Computed values

Calculations on Na6Si3OS8 [P2_1/c] with r²SCAN+rVV10 yield a calculated minimum direct band gap of 4.12 eV.
Calculations on MgS [F-43m] (r2SCAN-optimized structure) with r²SCANh yield a calculated minimum direct band gap of 4.72 eV.
Calculations on SmCrO3 [Pnma] with PBE0 (remark: 4f levels left out) yield a calculated minimum direct band gap of 5.28 eV.
Calculations on vysotskite (PdS) [P4_2/m] with B3LYP yield a calculated minimum direct band gap of 1.35 eV. In the lab, PdS (P42/m) shows a band gap of 1.6 eV (approximate, n-type).
Calculations on zinc-blende GaAs [F-43m] with r²SCAN0 yield a calculated minimum direct band gap of 2.32 eV. Experimentally, it has a band gap of 1.43 eV (sphalerite, at Γ).
Calculations on CdTe with rVV10 yield a calculated minimum direct band gap of 0.33 eV. Experimentally, it has a band gap of 1.5 eV (sphalerite, at Γ).
With LC-ωPBE, we obtain for Tm2CdS4 thiospinel (r2SCAN-optimized structure) (remark: 4f levels left out) a calculated minimum direct band gap of 7.00 eV. In experiments on it, the band gap is 2.4 eV (spinel).
With optB88-vdW, we obtain for CsSmCdSe3 [Cmcm] (remark: 4f levels left out) a calculated minimum direct band gap of 1.95 eV. Measurements on it find a band gap of 2.47 eV (single crystal, (010) face).
With B3LYP, we obtain for pyrite-type RuS2 [Pa-3] a calculated minimum direct band gap of 2.88 eV. As measured, it has a smallest direct gap of 1.85 eV.
Calculations on Ag2In2GeSe6 [Cc] (based on the r²SCAN-rVV10 crystal structure) with HSE06 with spin-orbit coupling yield a calculated minimum direct band gap of 1.34 eV. Experiment gives Ag2In2GeSe6 (Cc) a band gap of 1.55 eV (300 K, optical absorption edge).
With HSE06, we obtain for wolframite-type FeWO4 a calculated minimum direct band gap of 2.44 eV.
Calculations on rock salt NaF [Fm-3m] (r2SCAN-optimized structure) with evGW0 yield a calculated minimum direct band gap of 12.44 eV. In experiments on it, the band gap is 11.5 eV (approximate).